DFT results

Ni3Si (space group Pm-3m), biaxially strained by -1% in the (110) plane by GFN1-xTB (tight binding) => mean atomic volume 13 Å^3/atom
Sn2LaPt (space group Cmcm) by HSE => mean atomic volume 24 Å^3/atom
Cs2Rb2KCuSb2 (space group R-3m), biaxially strained by +2% in the (10-10) plane by HSE => mean atomic volume 43 Å^3/atom
Ca2HfSnPN3 (space group Pm) by r²SCAN => mean atomic volume 16 Å^3/atom
Ga2SSe2 (space group C2/m) by PET-MAD-S 1.6 (machine-learned potential) => mean atomic volume 22 Å^3/atom
Rh4Sb4SeS3 (space group R3), biaxially strained by -1.5% in the (0001) plane by HSE => mean atomic volume 18 Å^3/atom
Ta5Mn4Ni (space group P4/mmm), under an applied pressure of 16 GPa by GGA-PBEsol => mean atomic volume 13 Å^3/atom
KrF3 (space group P2_1/c) by HSE06+D3 => mean atomic volume 18 Å^3/atom
Ta6PdPt (space group Pm-3), uniaxial [111] strain of -1.6% by BEEF-vdW => mean atomic volume 18 Å^3/atom
W2SeTe3 (space group Pm), +1.5% biaxial strain in the (001) plane by rev-vdW-DF2 => mean atomic volume 26 Å^3/atom
CuBi2O6 (space group C2) by r²SCAN => mean atomic volume 13 Å^3/atom
C3H5AuClN (space group P2_1/m) by HSE06+D3 => mean atomic volume 13 Å^3/atom
CTe2 (space group P4_2/mnm), under an applied pressure of 2 GPa by r2SCAN+D3(BJ) => mean atomic volume 31 Å^3/atom
Ag5Cu (space group P4/mmm) by EAM (force field) => mean atomic volume 16 Å^3/atom
Y3PtZn2 (space group P-3m1) by r²SCAN => mean atomic volume 22 Å^3/atom
Nb6C5S (space group P-31m) by r²SCAN => mean atomic volume 12 Å^3/atom
KRb5Ag2Br4 (space group C2/m), uniaxial [100] strain of -1.5% by GGA-PBEsol => mean atomic volume 41 Å^3/atom
NpGa3 (space group P4/mmm), uniaxial [110] strain of +0.75% by GGA-PBEsol (remark: not the ground state) => mean atomic volume 19 Å^3/atom
Mn2CoGa (space group P4/mmm) by MS2 => mean atomic volume 13 Å^3/atom
Cu3AsS4 (space group I-42m), -2.4% biaxial strain in the (100) plane by r²SCAN => mean atomic volume 18 Å^3/atom; vs expt.: unstrained Cu3AsS4 (Pmn21): volume = 18.27 Å³/atom (diffraction)
Cu2InAlS2TeSe (space group P1) by PET-MAD-S 1.6 (machine-learned potential) => mean atomic volume 23 Å^3/atom
NbO (space group Pm-3m), +1.5% uniaxial strain along [111] by PET-OMAD-S (machine-learned potential) => mean atomic volume 12 Å^3/atom; vs expt.: unstrained NbO (Pm-3m): volume = 12.44 Å³/atom (diffraction)
La2CoIr3B4C2 (space group P4_2/nnm) by MACE-MPA-0 (machine-learned potential) => mean atomic volume 13 Å^3/atom
PbMg2ZnTe4 (space group Pmm2) by PET-OMat-S (machine-learned potential) => mean atomic volume 36 Å^3/atom
NiGe (space group C2/m), +0.5% biaxial strain in the (001) plane by r²SCAN => mean atomic volume 13 Å^3/atom; vs expt.: unstrained NiGe (Pnma): volume = 13.40 Å³/atom (diffraction)
Al4N2AsSb (space group Pmm2), -1% biaxial strain in the (100) plane by PET-OMAD-S (machine-learned potential) (remark: doubtful: it relaxed to a cell whose proportions differ from the given one's by over 8%) => mean atomic volume 16 Å^3/atom
LaAgTiO4 (space group P4/nmm), at 6 GPa by HSE => mean atomic volume 13 Å^3/atom; vs expt.: LaAgTiO4 (P4/nmm) at ambient pressure: volume = 13.31 Å³/atom (diffraction)
HgSb2 (space group P-3m1) by TM => mean atomic volume 27 Å^3/atom
Mn2NiSn (space group P4/mmm) by MACE-MPA-0 (machine-learned potential) => mean atomic volume 15 Å^3/atom
C6H9N5Pd (space group P-1), at 4 GPa by HSE06+D3(BJ) => mean atomic volume 8 Å^3/atom; vs expt.: C6H9N5Pd (P-1) at ambient pressure: volume = 10.02 Å³/atom (150 K, diffraction)
HfSe3 (space group Cmcm), biaxially strained by -0.5% in the (010) plane by rev-vdW-DF2 => mean atomic volume 24 Å^3/atom
C22H14N2 (space group P2_1/c), under an applied pressure of 3 GPa by r2SCAN+D3(BJ) => mean atomic volume 8 Å^3/atom; vs expt.: C22H14N2 (P21/c) at ambient pressure: volume = 9.59 Å³/atom (293 K, diffraction)